Q: What does PBEsol give for Sc3SnGe (space group Pm-3m)?
A: The volumetric mass density is 4.444 g cm⁻³, the nearest-neighbor distance averaged over all atoms is 2.684 Å, the unit-cell edge length a is 4.958 Å and the average nearest-neighbor distance at the 6-coordinate Ge site is 2.479 Å.

Task: estimate the PET-OMat-S (machine-learned potential) result for FeV (space group Pm-3m).
Answer: incompressibility 207 GPa
Measurements on FeV (Pm-3m) find a bulk modulus of 176 GPa (ultrasonic pulse-echo).

Task: estimate the LDA result for zinc-blende gallium bismuthide (space group F-43m).
Answer: incompressibility 46 GPa

Task: estimate the PBEsol+D3(BJ) result for BiZnBaF (space group P4/nmm).
Answer: average volume per atom 23.2 Å³/atom

Task: estimate the PBE result for InAl2N3 (space group Cmc21) (-1.5% biaxial strain in the (001) plane).
Answer: unit-cell edge length a 9.686 Å, lattice parameter b 5.571 Å, cell length c 5.295 Å, volumetric mass density 4.901 g cm⁻³, nearest-neighbor distance averaged over all atoms 1.933 Å and shortest N–neighbor distance in the first coordination shell 1.886 Å

Q: What does PBE give for zinc-blende ZnTe?
A: The computed lowest direct band-gap energy E_dir is 1.066 eV.
When it is measured, the band gap is 2.26 eV (bulk).

Q: What does LDA give for BiSnMn6 (space group P-6m2) (-3% biaxial strain in the (11-20) plane, other dimensions held)?
A: The maximum atom-resolved spin moment is 1.919 μB.

Q: What does rev-vdW-DF2 give for RuAsI (space group P-6m2) (on the lattice of MoAsI)?
A: The magnetization M is 0.17 μ_B/atom.

Q: What does PBEsol give for LuH2Cl (space group P6/mmm) (on the lattice of YH2Cl) (remark: without LO-TO splitting)?
A: The maximum zone-center phonon frequency (no LO-TO splitting) is 1287 1/cm.

Q: What does PBEsol give for PbCaF4 (space group R-3m) (+2% biaxial strain in the (0001) plane, other dimensions held)?
A: The lowest q = 0 optical phonon frequency ν_opt (minus sign if imaginary) is 79.98 1/cm, the average electronic part of the relative permittivity is 2.857, the mean long-wavelength refractive index is 1.690 and the signed birefringence (n_ε − n_ω) is -0.003.

Task: estimate the LDA result for VTiP2 (space group Imm2) (remark: doubtful: the smearing may have much effect on the result).
Answer: magnetization M 0.00 μ_B/atom

Task: estimate the PET-OMat-S (machine-learned potential) result for Ni7Fe (space group Cmmm) (-2.4% uniaxial strain along [001]).
Answer: average volume per atom 10.7 Å³/atom

Task: estimate the MACE-MPA-0 (machine-learned potential) result for InScZnO4 (space group R3m).
Answer: incompressibility 135 GPa

Q: What does PBEsol give for Sn2PdAgPt4 (space group R3m)?
A: The formation energy is -0.24 eV/atom.

Task: estimate the PBEsol result for NbHf2CN2 (space group I4mm).
Answer: product of resistivity and electron mean free path along the c direction 21.53 10⁻¹⁶ Ω m²

Q: What does PBE+D3(BJ) give for AgInOSe (space group Pmm2)?
A: The formation energy is -0.16 eV/atom.